First-principles data

Compound  Space group  System  Method  Result  measured
disodium cyanamide (Na2CN2)  C2/m  (100) surface, 9.5 Å slab  r²SCAN  ionization energy 4.28 eV  -
V2Nb3CN4  P3m1  Bi-for-Nb substitution (site 1 of 3), 1 out of 12  r²SCAN+SOC  density of states within about 0.4 eV of the Fermi level 0.373 states/eV per atom  -
Pd13Ag3  Amm2  neutral Pd vacancy (site 3 of 7), 32-atom cell  HSE06  density of states within about 0.4 eV of the Fermi level 0.890 states/eV per atom  -
Sn2La2ZnMg  Immm  -  r²SCAN  volume 27.7 Å³ per atom  -
Pt3Co4Rh(010)  C2/m  5.3 Å slab  PBEsol  surface energy 2.52 J/m²  -
tetragonal copper cadmium germanium selenide  -  Mo-for-Ge substitution, 1 out of 5  PBE0-1/3  computed widest gap near the Fermi level 2.412 eV; computed gap between filled and empty levels 2.412 eV; net spin moment of the cell 2 μB; largest spin moment on one atom 1.775 μB  undoped Cu2CdGeSe4 (α, stannite type, I-42m): band gap 1.29 eV
ordered Rb0.5Li0.5Br  P4/nmm  -  PBEsol  volume 30.2 Å³ per atom  Rb0.5Li0.5Br (Cmcm): volume 31.56 Å³/atom (diffraction)
Ba2AgZn3Sb4  P-4m2  -  HSE06  elastic constant C44 29.94 GPa; Poisson's ratio (Hill average) 0.332  -